Computed values

Task: estimate the PBE+D3(BJ) result for CdI2-type HfSe$_{2}$ (shear strain of +1.2% between the [11$\bar{2}$0] and [0001] directions) (remark: doubtful: the gap is so narrow that the bands may be inverted).
Answer: harmonic mean of the directional hole effective masses 0.364 mₑ

Task: estimate the PBEsol result for ordered Sn$_{0.4375}$Si$_{0.5625}$ in R3m (-3% biaxial strain parallel to (0001)).
Answer: relative change in the (0001) interplanar spacing 1.912 %

Task: estimate the LAK result for O$_{7}$Pb$_{3}$Ti$_{2}$ in I4/mmm (same cell size and shape as Pb$_{3}$Zr$_{2}$O$_{7}$) (remark: doubtful).
Answer: harmonic mean of the directional hole effective masses 2.493 mₑ

Q: What does LDA give for Fe$_{3}$O$_{6}$Sb in R3 (remark: doubtful: it includes the strain energy of another functional's geometry)?
A: The heat of formation is -1.43 eV per atom.

Q: What does MACE-MPA-0 (machine-learned potential) give for PbSSnTe in Pmm2?
A: The volume is 31.8 Å³/atom.

Task: estimate the PET-OMat-S (machine-learned potential) result for Cl$_{3}$CsPb in I4/mcm.
Answer: volume 36.7 Å³/atom
In experiments on Cl3CsPb (Pm-3m), the volume is 35.22 Å³/atom (diffraction).

Task: estimate the PBEsol result for α-alane (AlH$_{3}$).
Answer: electron effective mass m* 0.32 mₑ

Task: estimate the PBEsol result for F$_{6}$PbSi in R$\bar{3}$ (-1% biaxial strain parallel to (10$\bar{1}$0)).
Answer: electron effective mass m* 0.87 mₑ

Task: estimate the PBE0@PBE result for an ultrathin sheet of AsBrZr (uniaxial strain of +2.4% in the sheet plane, transverse to the shortest primitive vector).
Answer: computed E$_{gap}$ 2.98 eV

Q: What does rigid-ion Morse (force field) give for ordered Ge$_{0.5}$Si$_{0.5}$O$_{2}$ in F$\bar{4}$3m?
A: The bulk modulus B is 123 GPa.

Task: estimate the rVV10 result for CrNbS4 in P-6m2 (-1% biaxial strain in the (0001) plane) (remark: doubtful).
Answer: relative change in the (0001) interplanar spacing 0.448 %

Q: What does PBEsol+D3 give for β-N$_{4}$Si$_{3}$ in P6$_{3}$/m (starting from the P63 structure)?
A: The computed E$_{gap}$ is 4.02 eV.
Experiment gives N4Si3 (amorphous) a band gap of 5.0 eV (stoichiometric).

Q: What does GFN1-xTB (tight binding) give for ordered W$_{0.25}$Mo$_{0.75}$Se$_{2}$ in Pmm2 (+1.5% biaxial strain parallel to (010)) (remark: doubtful: it relaxed to a cell whose proportions differ from the given one's by over 8%)?
A: The electron effective mass m* is 0.99 mₑ.

Task: estimate the PBEsol result for CeAgCuGe2 in I-4m2 (-0.5% biaxial strain in the (001) plane).
Answer: largest local magnetic moment (spin contribution) 0.718 μ_B

Q: What does LDA give for Hf$_{2}$N$_{5}$NbTi$_{2}$ in R3m?
A: The N(E) within ~0.2 eV of E$_{F}$ is 0.369 states/eV per atom.

Q: What does SCAN give for BaBrNNa$_{2}$ in P4/mmm?
A: The N(E) within ~0.2 eV of E$_{F}$ is 0.276 states/eV per atom.

Q: What does PBE+rVV10L give for Se$_{9}$Sn$_{4}$TeZr in P3m1?
A: The N(E) within ~0.4 eV of E$_{F}$ is 0.172 states/eV per atom.

Q: What does PBEsol give for GaO$_{6}$Pb$_{2}$V in Pmm2?
A: The computed smallest direct gap is 0.981 eV.

Task: estimate the PET-OMat-S (machine-learned potential) result for ordered NiSi$_{0.25}$Ge$_{0.75}$ in Pm ([001] axis strained uniaxially by -1%).
Answer: strain energy E$_{s}$ 0.358 meV/atom and tension-positive uniaxial stress -0.899 GPa

Task: estimate the PBE result for Sc2In2AlN5 in I4mm (+0.8% uniaxial strain along [001]).
Answer: a 3.200 angstrom, lattice constant c 22.79 angstrom, volumetric mass density 5.931 g/cm³, avg. NN distance r$_{NN}$ 2.164 angstrom, smallest first-neighbour distance of nitrogen 2.062 angstrom and longest N–neighbour distance in the first coordination sphere 2.605 angstrom

Q: What does PBEsol give for InN$_{3}$Sc$_{2}$ in I4/mmm?
A: The bulk modulus B is 199 GPa.

Q: What does PBEsol give for GaN$_{6}$Sc$_{5}$ in P$\bar{6}$m2?
A: The shear sound speed (polycrystalline) is 4.133 km/s and the Debye temperature from elastic wave velocities is 588.4 K.

Task: estimate the PET-OMat-S (machine-learned potential) result for NbCo2Ti in P4/mmm.
Answer: volume 13.6 Å³/atom

Task: estimate the LDA result for ordered Mg$_{0.25}$Zn$_{0.75}$S$_{0.25}$Se$_{0.75}$ in Pm (+2% biaxial strain parallel to (001)).
Answer: harmonic mean of the directional hole effective masses 0.294 mₑ, strain energy E$_{s}$ 3.746 meV/atom and average in-plane stress (tensile positive) 1.393 GPa

Q: What does RPBE give for O$_{5}$Sb$_{2}$ in I4/mmm?
A: The volume is 20.8 Å³/atom.
In the lab, O5Sb2 (C2/c) shows a volume of 11.37 Å³/atom (diffraction).

Task: estimate the PBE result for olivine LiMnO$_{4}$P (-1.2% biaxial strain parallel to (001)).
Answer: magnetic moment 0.71 μB/atom

Q: What does r²SCAN give for AsMgO$_{6}$V in Cm (pressure: 4.5 GPa)?
A: The longest As–neighbour distance in the first coordination sphere is 1.931 angstrom and the (V − V$_{0}$)/V$_{0}$ is -15.27 %.

Q: What does r²SCAN give for ZrCoH3 in Cmcm (no spin)?
A: The volume is 7.8 Å³/atom.

Q: What does rev-vdW-DF2 give for an ultrathin sheet of GeS$_{4}$Sb$_{2}$ (same cell size and shape as GeSb$_{2}$Se$_{4}$) (remark: doubtful)?
A: The E$_{vac}$ − E$_{F}$ is 5.43 eV.

Task: estimate the PW91 result for Ni$_{2}$PdSn in Fm$\bar{3}$m.
Answer: N(E) within ~0.2 eV of E$_{F}$ 0.578 states/eV per atom and mean magnitude of the group velocity on the Fermi surface 5.797 10⁵ m/s

Task: estimate the HSE06@PBE result for ordered Ge$_{0.5}$Si$_{2.5}$N$_{4}$ in Pm (-0.8% biaxial strain parallel to (010)).
Answer: computed smallest direct gap 5.866 eV

Q: What does AM05 give for CO$_{6}$Si$_{2}$ in C2 (remark: doubtful: it includes the strain energy of another functional's geometry)?
A: The heat of formation is -2.08 eV per atom.